First-principles data

delta-molybdenum mononitride in P63mc, +1% (0001) biaxial strain | DFT (PBE) | cell volume per atom: 10.3 Å^3/atom [lab value: unstrained MoN (P63mc): volume 10.01 Å³/atom (diffraction)]
trigonal Cs2PtC2 (cesium platinum carbide) in P-3m1, -2.25% (10-10) biaxial strain | r2SCAN meta-GGA | cell volume per atom: 28.8 Å^3/atom [lab value: unstrained Cs2PtC2 (P-3m1): volume 28.71 Å³/atom (diffraction)]
VNiSi in F-43m | LAK | cell volume per atom: 13.9 Å^3/atom
ScInN2 in P4/mmm, -0.75% uniaxial strain along [001] | DFT (PBE) | cell volume per atom: 12.3 Å^3/atom
orthorhombic BaCo2CN in Fmmm, +3% (001) biaxial strain | DFT (PBE) | cell volume per atom: 18.1 Å^3/atom
cubic cobalt in Fm-3m | WC | cell volume per atom: 10.5 Å^3/atom [lab value: volume 11.13 Å³/atom (diffraction)]
orthorhombic Sn2PbSi (tin lead silicide) in Pmm2 | DFT (PBEsol) | cell volume per atom: 32.2 Å^3/atom
AlB2N2P in P-6m2, at 2 GPa | PBE+D3(BJ) | cell volume per atom: 12.1 Å^3/atom
rhombohedral InGaO3 (indium gallium oxide) in R-3 | DFT (PBE) | cell volume per atom: 11.6 Å^3/atom [lab value: InGaO3 (P63/mmc): volume 11.42 Å³/atom (diffraction)]
tetragonal TiNbN2 (titanium niobium nitride) in P4/mmm | DFT (PBEsol) | cell volume per atom: 10.0 Å^3/atom
trigonal NbMoS2Se2 in P3m1 | PBE+D3(BJ) | cell volume per atom: 19.2 Å^3/atom
CsCl-type InSb in Pm-3m | DFT (PBEsol) | cell volume per atom: 26.0 Å^3/atom [lab value: InSb (F-43m): volume 33.98 Å³/atom (diffraction)]
Al2B4N5Sb in Amm2 | PBE+D3(BJ) | cell volume per atom: 13.2 Å^3/atom
orthorhombic ordered Hf0.5Ti0.5Si in Pmn21, -2.25% (001) biaxial strain | PET-OMAD-S (machine-learned potential) | cell volume per atom: 15.1 Å^3/atom
orthorhombic BaPbHfZrO6 in Pmmm, -2% uniaxial strain parallel to [010] | r2SCAN meta-GGA | cell volume per atom: 14.4 Å^3/atom
MgZn4O5 in P3m1, P3m1 order with 10% unlike pairs | MACE-MPA-0 (machine-learned potential) | cell volume per atom: 12.4 Å^3/atom